DFT results

With PBEsol, we obtain for Fe substituting for Ni (6-fold site) in YNi5 (P6/mmm) (6.67% Fe) a lattice parameter a of 4.825 angstrom, a c-axis lattice parameter of 3.902 angstrom, an average nearest-neighbor distance at the 6-coordinate dopant site of 2.404 angstrom and a relative change in volume per atom of 0.780 %. With PBE+D3, we obtain for a neutral Sb vacancy in zinc-blende indium monoantimonide (F-43m, no. 216) (32-site supercell, μ_Sb at the Sb-rich limit) (remark: doubtful: it includes the strain energy of another functional's geometry) an E_f of 2.4 eV. With r²SCAN, we obtain for Ti3Nb2C2N3 (Imm2, no. 44) a lattice parameter a of 3.071 angstrom, a cell length b of 4.341 angstrom, a c-axis lattice parameter of 15.42 angstrom, a mass per unit volume of 6.388 g/cm³, an average nearest-neighbor distance ⟨dNN⟩ of 2.154 angstrom and a Ti–neighbour distance averaged over the 6 closest atoms of 2.168 angstrom. With rVV10, we obtain for the strontium indium cadmium antimonide SrInCdSb2 (P3m1, no. 156) an enthalpy of formation of -0.4 eV atom⁻¹. Calculations on the wurtzite zinc monoxide(10-10) surface (P6_3mc, no. 186) (d_slab = 8.5 Å) with LDA (remark: doubtful: it includes the strain energy of another functional's geometry) yield a γ_surf of 1.0 J/m². With HSE06, we obtain for the (110) surface of half-Heusler LuNiSb (F-43m) (4.4 Å film) a computed minimum vertical band gap of 0.625 eV. In experiments on FeGe (P6/mmm), the band gap is 0 eV (hexagonal kagome (CoSn type), metallic, no gap). With PBEsol, we obtain for hexagonal iron monogermanide (P6/mmm, no. 191) a computed E_gap of 0.0 eV. Calculations on the (11-20) surface of CaHCl (P63/mmc) (3.8 Å film) with PBE+D3(BJ) yield an ionization potential (IP) of 5.6 eV. With rev-vdW-DF2, we obtain for a neutral Se vacancy in WMoSe2Te2 (P-6m2, no. 187) (-0.75% biaxial epitaxial strain on (0001) (ordered-phase indexing), 24-atom simulation cell) an average nearest-neighbor outward relaxation at the defect site of -0.035 angstrom and a maximum host-atom displacement of 0.040 angstrom. With PBE, we obtain for Y4P2Se3 (P-43m, no. 215) a bulk modulus B0 of 41 GPa. With PET-OMAD-S (machine-learned potential), we obtain for the yttrium aluminum indium nitride YAl2InN4 (Pmmm, no. 47) (remark: doubtful: the cell and its end members may not have kept one structure) a mixing energy relative to Y3InN4 and Al3InN4 in the Pmmm structure of 240.9 meV per atom. Calculations on Se substituting for P (next to 6 Al) in ScAl2P3 (P-6m2) (1 in 12) with PBEsol (remark: doubtful: it includes the strain energy of another functional's geometry) yield a substitution energy of -0.7 eV.